{"compound": "Zn₃As₂", "space_group": "No. 63", "method": "r2SCANh", "calculated band gap [eV]": 0.90, "experimental value": "Zn3As2 (tetragonal): band gap = 0.93 eV (300 K)"}
{"compound": "Rb₇Th₂Se₈", "space_group": "No. 2", "method": "DFT-r2SCAN", "calculated band gap [eV]": 1.41}
{"compound": "Mg₆HfV₂O₁₀", "space_group": "No. 11", "method": "r2SCANh", "calculated band gap [eV]": 2.28}
{"compound": "KMg₂BiSe", "space_group": "No. 11", "method": "DFT-HSE06", "calculated band gap [eV]": 1.90}
{"compound": "Sc₂MgO", "space_group": "No. 166", "method": "DFT-r2SCAN", "calculated band gap [eV]": 0.00}
{"compound": "Pr₂₃Os₇Cd₄", "space_group": "No. 186", "method": "DFT-r2SCAN", "remark": "4f levels left out", "calculated band gap [eV]": 0.00}
{"compound": "Pt₂TeSe", "space_group": "No. 160", "method": "DFT-r2SCAN", "calculated band gap [eV]": 0.00}
{"compound": "RuIr₂", "space_group": "No. 62", "method": "DFT-HSE06", "calculated band gap [eV]": 0.00}
{"compound": "Sn23O44", "space_group": "C2/m", "method": "DFT-HSE06", "calculated band gap [eV]": 1.02}
{"compound": "HgCdBr₄", "space_group": "No. 166", "method": "an optimally tuned hybrid with spin-orbit coupling", "calculated band gap [eV]": 3.78}
{"compound": "PbHf₃O₈", "space_group": "No. 115", "method": "G0W0 with spin-orbit coupling", "calculated band gap [eV]": 3.46}
{"compound": "HgCl2", "space_group": "Cmce", "method": "DFT-HSE06", "calculated band gap [eV]": 4.09, "experimental value": "HgCl2 (Pnma): band gap = 4.4 eV"}
{"compound": "MnGeO₄", "space_group": "No. 31", "method": "DFT-HSE06", "calculated band gap [eV]": 2.71}
{"compound": "rutile NiF2", "space_group": "P42/mnm", "method": "r2SCAN+U", "calculated band gap [eV]": 4.77, "experimental value": "band gap = 9.0 eV"}
{"compound": "spinel MgAl₂S₄", "method": "GW (G0W0 from r2SCAN)", "calculated band gap [eV]": 4.25, "experimental value": "MgAl2S4 (Pnma): optical gap = 4.33 eV (at 13 K, by optical absorption, on a single crystal)"}
{"compound": "Cs₃YBiSb", "space_group": "No. 57", "method": "DFT-r2SCAN", "calculated band gap [eV]": 0.94}